First-principles data

[r²SCAN] Cu2FeS3 (No. 9): B_0 = 84 GPa
[HSE] (COS)(CO2)5 (P21): calculated minimum vertical gap between the valence and conduction bands = 6.39 eV
[r²SCAN] Na4Mg3CdH12 (No. 14): calculated band gap E_g = 2.79 eV
[r²SCAN] NaTi2O2N (No. 164): D_calc = 4.50 g/cm^3, energy above the convex hull of competing phases = -39 meV atom⁻¹, cohesive energy = 5.98 eV atom⁻¹, DOS(E_F) = 0.28 per eV per atom
[r2SCAN+rVV10] RbY21Ni14Si14Cl14 (No. 174): net magnetization = 0.00 μ_B/atom
[r²SCAN] La3Bi5O8I4Cl4 (No. 25): r2SCAN high-frequency relative permittivity = 5.35
[r²SCAN] LuY9Co8Al6 (No. 6), neutral Y monovacancy (V_Y), Y-rich: E_f = 0.93 eV
[G0W0 with spin-orbit coupling] La8LuSc7SbAsSe12S8Br2 (No. 1): calculated band gap E_g = 2.32 eV
[r²SCAN] Ti4Re3Pd(101) slab (No. 123): surface energy per unit area = 2.92 J/m2
[r²SCAN] ScHf6TiN10 (No. 8): B_0 = 234 GPa
[r²SCAN] Gd8AgGa7O24(011) slab (No. 11): surface energy per unit area = 1.35 J/m2
[r²SCAN] InTi4N5 (R-3m), neutral In vacancy, In-rich: E_f = 1.23 eV
[r²SCAN] YZrRe2Os2 (No. 156): cell volume per atom = 17.6 Å³ per atom
[HSE] K12SiTe3F10 (No. 229): cell volume per atom = 23.5 Å³ per atom
[r2SCAN+rVV10] LiP3 (I212121): D_calc = 2.05 g/cm^3, energy above the convex hull of competing phases = 135 meV atom⁻¹, cohesive energy = 3.29 eV atom⁻¹
[r2SCAN+D4] Ho3N2 (No. 164), neutral N monovacancy (V_N), N-rich: E_f = 5.10 eV
[r2SCAN+rVV10] KW3Si6 (C2/m): D_calc = 6.66 g/cm^3, energy above the convex hull of competing phases = 101 meV atom⁻¹, cohesive energy = 5.70 eV atom⁻¹, DOS(E_F) = 0.24 per eV per atom
[r²SCAN] Mn15ReN16 (No. 229): B_0 = 207 GPa
[r²SCAN] Li3Ca9Nd3Mg34Zn9 (No. 160): cell volume per atom = 23.6 Å³ per atom
[r2SCAN+rVV10] MoRe16OsAs42(310) slab (No. 8): surface energy per unit area = 1.32 J/m2
[r²SCAN] W35C37 (No. 187): B_0 = 401 GPa
[r2SCAN+U+rVV10] Cu2V2O7 (No. 5): calculated band gap E_g = 2.01 eV [expt.: Cu2V2O7 (C2/c): band gap 2.22 eV (powder, diffuse reflectance)]
[r²SCAN] TaPd2Cu (No. 123): B_0 = 192 GPa
[r²SCAN] Ni2GaSi3 (No. 20): cell volume per atom = 13.0 Å³ per atom
[r²SCAN] SnO2 (No. 60): formation energy = -1.86 eV atom⁻¹ [expt.: SnO2 (tetragonal, P42/mnm): formation enthalpy -580.7 kJ/mol (298 K)]
[r2SCAN+rVV10] Tl3AsS3 (No. 160): B_0 = 26 GPa
[HSE] MgPH (No. 62): calculated band gap E_g = 3.14 eV
[r²SCAN] Y2TiN2Se2 (No. 142): D_calc = 5.62 g/cm^3, cohesive energy = 5.90 eV atom⁻¹
[r²SCAN] ThOs2P2(112) slab (No. 129): work function φ = 4.08 eV
[r2SCAN+rVV10] Sr13Pd2 (No. 2): degree of elongation of the equilibrium particle shape = 1.11, flatness of the crystal's equilibrium form = 1.02, proportion of the equilibrium particle surface occupied by the dominant facet type = 14 %, ⟨γ⟩_Wulff = 0.46 J/m2, ΔE_f (5 nm particle) = -0.003 eV atom⁻¹
[r²SCAN] Cu2CdSiTe4 (No. 7): D_calc = 5.76 g/cm^3, cohesive energy = 3.04 eV atom⁻¹ [expt.: Cu2CdSiTe4 (tetragonal, I-42m): density 5.8811 g/cm³ (calculated from X-ray cell)]
[rev-vdW-DF2] CsZr3Te2 (P4/nmm): exfoliation energy normalised by in-plane area = 10.4 meV Å⁻²